Q: What does HSE06+BSE give for HgYCsF₆ (space group P312) (ε_[0001] = +1%, uniaxial)?
A: The lowest direct exciton binding energy is 2.294 eV, the photon energy of the first optically allowed exciton resonance is 3.819 eV and the refractive index n at 589 nm with electron-hole interaction is 1.544.

Task: estimate the r²SCAN result for AlMo₄Ti₅ (space group P4/mmm).
Answer: heat of formation -0.1 eV per atom

Task: estimate the N12 result for TiAu4Al3 (space group P4/mmm).
Answer: theoretical E_g 0.0 eV

Task: estimate the PBEsol result for ZnHg₂CdTe₄ (space group R3m).
Answer: lowest optical phonon frequency at Γ (imaginary shown as negative) 19.04 cm^-1

Task: estimate the HSE06 result for cubic ZrO₂.
Answer: theoretical E_g 5.0 eV
Experimentally, it has a band gap of 5.8 eV (cubic fluorite, indirect).

Q: What does HISS give for YLa₂Ag (space group I-4m2) (remark: doubtful: the average over energy may be far from the value at the Fermi level itself, and can even change the other way)?
A: The density of states within about 0.2 eV of the Fermi energy is 1.321 states/eV per atom.

Task: estimate the HLE17 result for MoY₆O₁₂ (space group R-3) (ε_[11-20] = +1.5%, uniaxial).
Answer: theoretical E_g 2.3 eV

Q: What does PBEsol give for Pb₂SSe (space group P-4m2) (remark: without LO-TO splitting)?
A: The highest Γ-point phonon frequency is 215 cm^-1.

Q: What does RPA@r²SCAN give for Ti₂YN₃ (space group P-3m1)?
A: The heat of formation is -1.7 eV per atom.

Q: What does HSE06 give for PbV₅ (space group Cmmm)?
A: The theoretical E_g is 0.0 eV.

Q: What does optB88-vdW give for wurtzite GaP (space group P6₃mc) (under biaxial strain of +0.75% in the (10-10) plane)?
A: The mean atomic volume is 21 Å³/atom.
In the lab, unstrained GaP (F-43m) shows a volume of 20.24 Å³/atom (diffraction).

Q: What does r²SCAN give for Zn₃HgS₃Te (space group R3m) (ε_[1-100] = -0.8%, uniaxial) (remark: doubtful: the cells may differ in a second way, such as a distortion that only some of them made, so their differences needn't come from the stated change)?
A: The longest Hg bond length in the first coordination shell is 2.844 angstrom.

Q: What does PBEsol give for Sc3Au2Pt (space group P4/mmm)?
A: The bulk modulus B_0 is 128 GPa.

Q: What does vdW-DF-cx give for Cd₂SrF₆ (space group P-31m)?
A: The bulk modulus B_0 is 65 GPa.

Q: What does HSE06 give for SnCd₂Cs₄Si (space group Amm2)?
A: The density is 4.185 g/cm3, the mean distance to the closest neighbouring atom is 3.293 angstrom, the cell length a is 6.967 angstrom, the length of lattice vector b is 11.92 angstrom, the c is 8.629 angstrom and the average distance from the Cd site to its 2 nearest neighbors is 2.671 angstrom.

Task: estimate the SCAN result for BaIrH6 (space group R-3m) (remark: doubtful: it includes the strain energy of another functional's geometry).
Answer: heat of formation -0.2 eV per atom